orthorhombic FeCoSi [Pnma, #62], at 7.5 GPa; r2SCAN meta-GGA; average DOS within approximately ±0.4 eV of the Fermi level 0.646 states/eV per atom; degree of spin polarisation around EF -43.18 %; largest atomic spin magnetic moment 2.495 μB
orthorhombic Ag2SiTe3 [Imm2, #44]; DFT (PBEsol); formation enthalpy 0.0 eV/atom
trigonal NaSrSbCl6 [P312, #149], in the NaCaSbCl6 lattice; BLYP; calculated Eg^dir 3.339 eV
rhombohedral RbCeTe2 [R-3m, #166]; HSE06 hybrid DFT; magnetization M 0.2 Bohr magnetons per atom
orthorhombic Fe5Ni4Si3 [Imm2, #44]; HSE06 hybrid DFT; magnetization M 1.3 Bohr magnetons per atom
InGaNAs [Pmm2]; SCAN+rVV10; average DOS within approximately ±0.4 eV of the Fermi level 0.125 states/eV per atom
orthorhombic Sr4AuCd3 [Pmm2, #25]; DFT (PBEsol) (remark: doubtful: it relaxed to a cell whose proportions differ from the given one's by over 8%; without LO-TO splitting); highest optical phonon frequency at Γ 127 cm-1
rhombohedral GdCuF6 [R-3m, #166]; SevenNet-0 (machine-learned potential); mean atomic volume 11 Å³/atom
orthorhombic Na2CuBr4 [Cmmm, #65]; r2SCAN meta-GGA; mean atomic volume 28 Å³/atom
Hf2Rh [I4/mmm]; HSE06 hybrid DFT (remark: doubtful: it includes the strain energy of another functional's geometry); formation enthalpy -0.7 eV/atom; vs lab value: Hf2Rh (Fd-3m): formation enthalpy = -201 kJ/mol, or -0.693 eV per atom (give or take 0.016)
hexagonal Fe3SnTe2 [P6_3/mmc, #194]; r2SCAN+rVV10; average DOS within approximately ±0.4 eV of the Fermi level 0.594 states/eV per atom; degree of spin polarisation around EF -35.14 %; largest atomic spin magnetic moment 2.923 μB; atomic orbital magnetic moment (most magnetic element) 0.088 μB
tetragonal TiRhCoGa [I-4m2, #119]; DFT (PBEsol); mean atomic volume 13 Å³/atom
orthorhombic Ti3Ir2PdGaAl2 [Amm2, #38]; MS-PBEl; calculated energy band gap 0.0 eV
monoclinic Ca2AgGe2 [C2/m, #12], in the Ca2CuGe2 lattice; r2SCAN meta-GGA; average DOS within approximately ±0.2 eV of the Fermi level 0.290 states/eV per atom
Ta2Nb3Ti2 [R-3m]; AM05; average DOS within approximately ±0.2 eV of the Fermi level 1.701 states/eV per atom
orthorhombic Rh2Cu7 [Fmmm, #69]; HISS; average DOS within approximately ±0.2 eV of the Fermi level 0.378 states/eV per atom
trigonal PdAu3Sn6 [P3m1, #156], -2.4% equibiaxial strain in (0001), other strain components zero; DFT (PBEsol); calculated energy band gap 0.0 eV
inverse perovskite Sc3InN, +2.4% equibiaxial strain in (111), other strain components zero; r2SCAN meta-GGA; average DOS within approximately ±0.2 eV of the Fermi level 0.512 states/eV per atom; total energy per atom referenced to zero strain 16.66 meV/atom; average in-plane stress (σxx + σyy)/2 (tensile > 0) 6.112 GPa
orthorhombic ordered ZrSi0.5Ge0.5O4 [Pmma, #51]; HSE06 hybrid DFT; calculated energy band gap 3.1 eV
trigonal SrB2F8 [P-3m1, #164]; DD-r2SCANH; calculated Eg^dir 14.48 eV
alpha-nitrogen (N); HSE06+D3; theoretical density 1.091 g/cm3; average nearest-neighbor distance 1.102 angstrom; smallest first-neighbour distance of nitrogen 1.102 angstrom; largest N–ligand distance in the first coordination shell 1.102 angstrom; vs lab value: density = 1.026 g/cm³ (solid, solid at low temperature)
orthorhombic Ba2CuO3 [Immm, #71], uniaxial [010] strain of +1.2%; SCAN+rVV10; average DOS within approximately ±0.2 eV of the Fermi level 0.115 states/eV per atom
rhombohedral CaSb2RuO6 [R3, #146], uniaxial [0001] strain of -1.5%; DFT (PBEsol); mean transverse strain ε_trans 0.136 %
orthorhombic ZrTiIr [Imma, #74], -1% (001) biaxial strain; PET-MAD-S 1.6 (machine-learned potential); total energy per atom referenced to zero strain 1.948 meV/atom; average in-plane stress (σxx + σyy)/2 (tensile > 0) -1.710 GPa
tetragonal ordered Rb0.5Na0.5BaP [P-4m2, #115]; WC; calculated Eg^dir 0.958 eV
monoclinic HfGe2Si3N8 [Cc, #9]; PET-MAD-S 1.6 (machine-learned potential); mean atomic volume 12 Å³/atom
LaLuAl2O6 [P-3m1]; DFT (PBEsol); unit-cell parameter a 3.534 angstrom; lattice constant c 11.38 angstrom; theoretical density 6.261 g/cm3; average nearest-neighbor distance 1.941 angstrom
monoclinic ScBr2I [C2/m, #12], -1.2% (001) biaxial strain; r2SCAN+D3(BJ); me* 1.19 mₑ
Pb2Hg3S2Te3 [Imm2], at 6 GPa; HSE06 hybrid DFT; average DOS within approximately ±0.2 eV of the Fermi level 0.181 states/eV per atom
orthorhombic Sc3Co4Si4 [Immm, #71]; PET-OMat-S (machine-learned potential); polycrystalline shear modulus in the Voigt-Reuss-Hill approximation 79.43 GPa; polycrystalline Young's modulus (Hill) 201.7 GPa; Poisson's ratio (Voigt–Reuss–Hill average) 0.270; polycrystalline longitudinal elastic wave velocity vl 6.981 km/s; polycrystalline shear wave velocity 3.920 km/s; Debye temperature ΘD from the average sound velocity 537.5 K
Sc5OsPd4 [P4/mmm]; HSE06 hybrid DFT; calculated energy band gap 0.0 eV
BaCoBi2 [Cmcm], spins ferromagnetic; DFT (PBEsol); mean atomic volume 27 Å³/atom